Simulation summary

- TiRuO3 (space group R-3): GW (G0W0 from PBE) calculated band gap 0.9 eV
- sodium bismuth oxide NaBiO2 (space group R-3m): MACE-MPA-0 (machine-learned potential) volume 19 Å³/atom [expt.: NaBiO2 (C2/c): volume 15.60 Å³/atom (diffraction)]
- Ti2PtS4Se2 (space group P-3m1): rev-vdW-DF2 calculated band gap 0.0 eV
- rock salt hafnium(III) nitride (space group Fm-3m): r²SCAN (remark: without LO-TO splitting) highest zone-center phonon 500 cm-1
- manganese gallium nitride (Mn3GaN) (space group P4/mmm), under biaxial strain of +3% in the (001) plane: GGA-PBEsol (remark: not the ground state; doubtful: the cells may be in different spin or electronic states, so their differences needn't come from the stated change) volume 11 Å³/atom [expt.: unstrained Mn3GaN (Pm-3m): volume 11.85 Å³/atom (diffraction)]
- Al4Se3S (space group P3m1), ε_biax = +3% in the (0001) plane, all other strains zero: HSE06@PBE calculated smallest direct gap 2.422 eV
- barium calcium titanium oxide BaCaTi2O6 (space group Imm2), under biaxial strain of -2% in the (001) plane: MACE-MPA-0+D3(BJ) (machine-learned potential) energy relative to the unstrained cell 11.40 meV/atom, mean in-plane stress, positive in tension -7.688 GPa
- manganese cobalt silver antimonide Mn2CoAgSb2 (space group R3m), -1% [11-20] uniaxial strain: GGA-PBE volume 19 Å³/atom
- TaVS2Se2, freestanding sheet, with the lattice vectors of TaNbS2Se2: GGA-PBE magnetic moment 0.2 μB/atom
- h-BN (space group P63/mmc), started as P63/mmc: vdW-DF-C09 calculated smallest direct gap 3.111 eV [expt.: BN (hexagonal (layered), P63/mmc): smallest direct gap 6.42 eV (film, 300 K, photocurrent excitation spectroscopy)]
- cobalt platinum nickel silicide CoPtNi2Si4 (space group P2_1/m): GGA-PBE formation energy -0.6 eV/atom
- ScGa2AlO6 (space group R3), -3% biaxial strain in the (0001) plane: PBEsol0 calculated smallest direct gap 7.187 eV